| crystal | space group | case | method | remark | result | expt. |
|---|---|---|---|---|---|---|
| hexagonal SnMo2WSe8 | P-6m2 | lattice parameters set to WMo2VSe8 values | PBE+D3(BJ) | - | density of electronic states g(E) within roughly 0.4 eV on either side of the Fermi level 0.193 states/eV per atom | - |
| Ta2O5 | Cmmm | +1.5% uniaxial strain along [100] | PET-OMAD-S (machine-learned potential) | - | lowest zone-center optical phonon frequency (negative if imaginary) 20.59 cm-1 | - |
| WSn2 | P6422 | - | DFT-r2SCAN | - | theoretical energy band gap 0.18 eV | - |
| PtSnSe4 | - | 2D sheet, biaxial strain ε_∥ = +2% | DFT-PBEsol | - | E_strain 8.394 meV atom⁻¹; average in-plane stress (tensile positive) 1.617 N/m | - |
| tetragonal Co2Fe3 | I4/mmm | biaxial ε_∥ = +2.25%, (001) plane | DFT-r2SCAN | - | density of electronic states g(E) within roughly 0.2 eV on either side of the Fermi level 0.395 states/eV per atom; spin polarization ratio near the Fermi energy -35.88 %; largest single-site spin moment (m_max) 2.972 μB | - |
| tetragonal YMgKN2 | P-4m2 | pressure: 4 GPa | revPBE+SOC | doubtful | hole effective mass (harmonic mean over directions) 2.854 m₀ | - |
| monoclinic ordered W1.5Mo0.5IrCu | Pm | - | DFT-r2SCAN | - | V/N 14.4 Å3/atom | - |
| monoclinic ordered Y3In0.5Al0.5N4 | C2/m | +1.5% strain applied along the [100] axis | PET-OMAD-S (machine-learned potential) | - | V/N 13.4 Å3/atom | - |
| orthorhombic ordered Ba0.5Ca0.5MgZn | Amm2 | biaxial ε_∥ = +1%, (100) plane | DFT-PBE | - | V/N 26.9 Å3/atom | - |
| ZrO2 | P42/nmc | -2.4% biaxial strain in the (001) plane | MACE-MPA-0 (machine-learned potential) | - | V/N 11.4 Å3/atom | unstrained ZrO2 (P42/nmc): volume 11.16 Å³/atom (diffraction) |
| Ba2SrTi3O9 | Cm | -0.5% biaxial strain in the (001) plane | PBE+U | doubtful | m_e* 0.66 m₀ | - |
| orthorhombic NiCo4Si10 | Immm | +3.6% [100]/[001] shear strain | GFN1-xTB (tight binding) | - | E_strain 1.325 meV atom⁻¹; σ_shear 0.876 GPa | - |
| cubic calcium difluoride | Fm-3m | biaxially strained by +2.4% in the (001) plane, cell otherwise fixed | GW (G0W0 from PBE) | - | theoretical energy band gap 10.24 eV | unstrained CaF2 (fluorite, Fm-3m): band gap 12.0 eV |
| orthorhombic ordered Hg0.5Zn0.5Se0.5Te0.5 | Pmm2 | - | PBE+D3 | - | theoretical energy band gap 0.00 eV | - |
| orthorhombic ordered AlP0.25As0.75 | Pmm2 | - | DFT-PBEsol | - | transverse acoustic velocity v_T in polycrystalline form 3.474 km/s; Debye temperature derived from elastic moduli 409.2 K | - |
| rhombohedral Mn2OS | R-3m | ferromagnetic | LDA (VWN) | - | net magnetization 1.97 μ_B/atom | - |
| InAlPSb | P3m1 | - | DFT-r2SCAN | - | density of electronic states g(E) within roughly 0.2 eV on either side of the Fermi level 0.021 states/eV per atom | - |
| tetragonal PbSrBa2O | P4/mmm | biaxial ε_∥ = +2.4%, (001) plane | DFT-PBEsol | - | V/N 31.7 Å3/atom | - |
| HfZrO4 | Pc | -1.5% biaxial strain in the (001) plane, other dimensions held | DFT-HSE06 | - | theoretical energy band gap 5.82 eV | - |
| cubic titanium | Fm-3m | - | DFT (LDA) | - | V/N 16.0 Å3/atom | Ti (P63/mmc): volume 17.66 Å³/atom (diffraction) |
| monoclinic NiCo3Si8 | C2/m | biaxial ε_∥ = -1.5%, (100) plane | PET-OMat-S (machine-learned potential) | - | V/N 12.7 Å3/atom | - |
| alpha-germanium monotelluride | - | +0.5% strain applied along the [11-20] axis | PBE0@PBE | - | theoretical energy band gap 1.13 eV | unstrained GeTe (R3m): optical gap 0.8 eV (crystalline, approximate absorption edge, probably Burstein-shifted above the true gap) |
| orthorhombic ZrHfPbBaO6 | Pmmm | - | r2SCAN+rVV10 | - | theoretical direct band gap 4.104 eV | - |
| hexagonal ZrMg | P-6m2 | - | PET-MAD-S 1.6 (machine-learned potential) | without LO-TO splitting | highest optical phonon frequency at Γ 237 cm-1 | - |
| KScNb2O6 | Amm2 | - | rVV10 | - | density of electronic states g(E) within roughly 0.2 eV on either side of the Fermi level 0.340 states/eV per atom | - |
| trigonal yttrium oxyselenide | P-3m1 | lattice parameters set to La2O2Se values | DFT-PBEsol | - | lowest zone-center optical phonon frequency (negative if imaginary) 88.21 cm-1; mean clamped-ion dielectric constant 5.541 | - |
| hexagonal niobium monophosphide | P-6m2 | biaxial ε_∥ = +1.5%, (0001) plane | DFT-PBEsol | - | theoretical energy band gap 0.00 eV | unstrained NbP (non-centrosymmetric tetragonal, I41md): band gap 0 eV (metallic, no gap) |
| trigonal Bi5AsSe3Te3 | P3m1 | biaxial ε_∥ = +2%, (0001) plane | DFT-HSE06 | doubtful: the k-points may have missed a band edge, or a crossing of bands | theoretical direct band gap 0.385 eV | - |
| cubic ordered Cd0.25Hg0.75Se | P-43m | biaxial ε_∥ = -1.5%, (001) plane | DFT-PBEsol | without LO-TO splitting | highest optical phonon frequency at Γ 183 cm-1 | - |
| tetragonal SnHfGe2O8 | I-4 | -1.6% strain applied along the [001] axis | DFT-PBEsol | doubtful | hole effective mass (harmonic mean over directions) 4.629 m₀ | - |
| orthorhombic Sn2NiCo | Pmma | - | DFT-PBEsol | - | ΔH_f -0.18 eV/atom | - |
| InGa2Al2P5 | R3m | - | GFN1-xTB (tight binding) | - | C44 31.10 GPa; Poisson's ratio ν_H in the Hill approximation 0.286; Vickers hardness H_V from an empirical formula 5.311 GPa; longitudinal wave velocity of the polycrystalline aggregate 5.881 km/s; transverse acoustic velocity v_T in polycrystalline form 3.219 km/s; Debye temperature derived from elastic moduli 377.7 K | - |